Calculated properties

crystal; space group; case; theory; remark; calculated band gap [eV]; lab value
CsCl-type CoSc; -; (110) surface plane, d_slab = 13.0 Å; HSE; -; 0.00; bulk CoSc (CsCl type, Pm-3m): band gap 0 eV (a metal, no gap)
La4SrSe5; No. 139; -; HSE; -; 0.00; -
ordered Sb2S0.5Se0.5Te2; No. 8; 2D sheet, 2 ML; LDA; -; 0.31; -
AgSbS; Pnma; (100) surface, 12.3 Å film; HSE; -; 0.97; -
L10 MnNi; -; -; HSE; -; 0.00; MnNi (L1_0, P4/mmm): band gap 0 eV (a metal, no gap)
titanium sesquioxide (Ti2O3); -; film, in (11-20) orientation,, roughly 8 Å in thickness, outermost O sites occupied by S; HSE; -; 0.00; -
TaSn2TiS8; No. 10; -; HSE06+D3(BJ); -; 0.00; -
NiCoIr2; No. 119; -; HSE; -; 0.00; -
AuMoZr2; No. 123; (110) surface plane, d_slab = 9.6 Å; optB88-vdW; -; 0.00; -
AlFe2W; No. 123; (110) surface plane, d_slab = 4.0 Å; HSEsol; -; 0.00; -
ScK3F6; No. 12; -; LDA; -; 6.27; -
Sc6SiGe2Br6; No. 12; -; r2SCAN+D3(BJ); doubtful: the gap is so narrow that the bands may be crossed or inverted; 0.03; -
Sn2SiGe2; C2/m; (010) surface, 7.6 Å film; r²SCAN; -; 0.00; -
BaCuSn; C2/m; (010) surface, 8.7 Å film; HSE; -; 0.00; -
Al3ZnMg3Ge2; No. 189; (10-10) surface plane, d_slab = 17.5 Å; HSE; -; 0.00; -
Sb6Se2Te7; No. 8; 2D sheet, 1-layer; r2SCAN+D3(BJ); -; 0.89; -
YNa2KBrCl5; No. 1; -; HSE; -; 6.37; -
indium niobate (InNbO4); No. 12; -; HISS; -; 5.92; -
NbHf2TiC4; No. 160; (11-20) surface plane, d_slab = 8.0 Å; HSEsol; -; 0.00; -
AlNbZrC; No. 187; (11-20) surface plane, d_slab = 6.3 Å; HSE; -; 0.00; -
Cs2AgBi; Cmcm; -; PBE0; -; 1.92; -
Sr2SbBr; No. 166; -; HSE; -; 1.65; -
ordered Hg0.2Mg0.1Zn0.7Se0.2Te0.8; No. 8; -; HSE; -; 1.12; -
calcium tin oxide (CaSnO3); No. 148; (10-11) surface plane, d_slab = 9.1 Å; r²SCAN; -; 2.80; bulk CaSnO3 (R-3): band gap 4.4 eV (powder, optical absorption)